Computed values

r2SCAN predicts that hexagonal tungsten mononitride [P63/mmc] has a density of states within about 0.2 eV of the Fermi level of 0.384 states/eV per atom and a mean Fermi velocity of 8.303 10⁵ m/s.

SevenNet-l3i5 (machine-learned potential) predicts that monoclinic ZrW2TiSi4 [Pm] has a formation energy of -0.47 eV/atom.

PET-OMAD-S (machine-learned potential) gives rhombohedral Au2In3Sb [R3m] a shear modulus (Hill average) of 7.11 GPa, a Young's modulus (Hill average) of 20.65 GPa, an elastic constant C11 of 81.90 GPa, an elastic constant C12 of 68.46 GPa, an elastic constant C13 of 64.49 GPa and an elastic constant C33 of 79.65 GPa.

LDA predicts that LaScN2 [P4/mmm] (on the lattice of LaLuN2) (remark: doubtful: differences from other cells or methods may come from unequal k-meshes, smearings or other settings) has a lowest optical phonon at the zone centre (negative if imaginary) of -476.9 cm⁻¹.

PBEsol predicts that orthorhombic BaPbZr2O6 [Amm2] has a lattice constant a of 4.158 Å, a lattice constant b of 8.357 Å, a lattice constant c of 8.372 Å, a density of 7.111 g/cm³, a mean distance to the nearest neighbour of 2.174 Å and a shortest distance from O to its first shell of neighbours of 2.014 Å.

CHGNet 0.3.0 (machine-learned potential) gives a two-dimensional structure of WSeTe (uniaxial strain of +2.25% parallel to the shortest primitive vector) (remark: without LO-TO splitting) a highest zone-center phonon of 228 cm-1.

r2SCAN gives hexagonal PbSiC2 [P-6m2] (remark: doubtful: it includes the strain energy of another functional's geometry) a formation energy of 1.61 eV/atom.

PET-MAD-S 1.6 (machine-learned potential) predicts that monoclinic GeSi5C5Sn [Pm] (remark: without LO-TO splitting) has a highest zone-center phonon of 810 cm-1.

rev-vdW-DF2 gives trigonal ScGe2BiSe5 [P3m1] ((0001) plane strained biaxially by +2%) a lattice constant a of 3.983 Å, a lattice constant c of 16.80 Å, a density of 5.713 g/cm³, a mean distance to the nearest neighbour of 2.711 Å, a shortest distance from Bi to its first shell of neighbours of 2.837 Å and a longest distance from Bi to its first shell of neighbours of 3.152 Å.

PBE predicts that monoclinic Ga4Al4N5P3 [Pm] (uniaxially strained by -0.75% along [001]) has an energy relative to the unstrained cell of 0.507 meV/atom and a uniaxial stress, positive in tension of -1.483 GPa.

PET-OMat-S (machine-learned potential) gives orthorhombic Ta5NbC3N3 [Imm2] a shear modulus (Hill average) of 160.4 GPa, a Young's modulus (Hill average) of 405.4 GPa, a Poisson's ratio (Hill average) of 0.264, a longitudinal speed of sound in a polycrystal of 6.318 km/s, a transverse speed of sound in a polycrystal of 3.577 km/s and an elastic Debye temperature of 519.1 K.

rev-vdW-DF2 gives tetragonal CdSn3O4 [P4mm] a formation energy of -1.26 eV/atom.

SevenNet-l3i5 (machine-learned potential) predicts that tetragonal SrAl2ZrO6 [P4/mmm] (remark: without LO-TO splitting) has a highest zone-center phonon of 874 cm-1.

LDA gives trigonal In5ScN6 [P31m] a volume of 14.8 Å³/atom.

PBEsol predicts that tetragonal GeSiS4 [I-4] ((001) plane strained biaxially by -1%) has a hole mass (harmonic mean over directions) of 1.088 m_e, an energy relative to the unstrained cell of 0.327 meV/atom and a mean in-plane stress, positive in tension of -0.176 GPa.

PBE predicts that monoclinic CoNi3Si4 [Pm] (P = 12 GPa) has a volume of 11.4 Å³/atom.

In the lab, unstrained SiO2 (P3121) shows a volume of 12.56 Å³/atom (diffraction). non-SCC DFTB (tight binding) predicts that trigonal silicon(IV) oxide [P3121] ((0001) plane strained biaxially by +2.4%) has a volume of 12.9 Å³/atom.

PET-MAD-S 1.6 (machine-learned potential) gives tetragonal LaB12Pb [P4/mmm] ((001) plane strained biaxially by +2%) an energy relative to the unstrained cell of 10.03 meV/atom and a mean in-plane stress, positive in tension of 7.557 GPa.

LDA predicts that TaWCo3Cu [R3m] has a calculated band gap of 0.00 eV.

PBE predicts that rhombohedral Li2Pd3SSe8 [R-3m] has a volume of 21.9 Å³/atom.

PBE gives trigonal HfSi3C4 [P3m1] (P = 6 GPa) an electron effective mass of 0.44 m_e.

MACE-MPA-0 (machine-learned potential) gives tetragonal Ni6MgAlC2 [P4/mmm] a volume of 10.9 Å³/atom.

PBEsol gives rhombohedral CdZn4S4Se [R3m] (-3.6% strain along [11-20], no Poisson relaxation) a mean distance to the nearest neighbour of 2.324 Å, a shortest distance from Zn to its first shell of neighbours of 2.289 Å and a longest distance from Zn to its first shell of neighbours of 2.413 Å.

When CsO2 (I4/mmm) is measured, the highest zone-centre phonon is 1136 cm⁻¹ (single crystal, Raman). r2SCAN predicts that tetragonal caesium superoxide [I4/mmm] (remark: without LO-TO splitting) has a highest zone-center phonon of 1192 cm-1.

rev-vdW-DF2 predicts that hexagonal Ga2SbBN4 [P-6m2] has a formation energy of 0.74 eV/atom.

r²SCAN+D3(BJ) predicts that CdSe [Fm-3m] (started as Pmmn) has an energy relative to the wurtzite structure of 68.33 meV/atom.

AM05 gives orthorhombic MgCd2SSe2 [Imm2] (-3.6% (001) biaxial strain, out-of-plane dimension fixed) a calculated band gap of 1.42 eV.

PBEsol predicts that AgCoO2 [R-3m] (+0.75% uniaxial strain along [0001]) has a calculated smallest direct gap of 0.379 eV.

GFN1-xTB (tight binding) gives orthorhombic SiGe [Pmma] ((001) plane strained biaxially by -0.5%) an energy relative to the unstrained cell of 0.431 meV/atom and a mean in-plane stress, positive in tension of -0.593 GPa.

PBE predicts that Hf3ZrO8 [Amm2] (+2.25% shear strain between [010] and [100]) (remark: doubtful) has a hole mass (harmonic mean over directions) of 1.255 m_e.

PBEsol gives tetragonal Sr2ZrRuO6 [P4/mmm] a lattice constant a of 5.685 Å, a lattice constant c of 4.007 Å, a density of 5.944 g/cm³ and a mean distance to the nearest neighbour of 2.151 Å.

When LaLuO3 (Pnma) is measured, the optical gap is 5.6 eV (at an unstated temperature, on a single crystal). PBE0@PBE predicts that trigonal lanthanum lutetium oxide [P3m1] has a calculated smallest direct gap of 6.801 eV.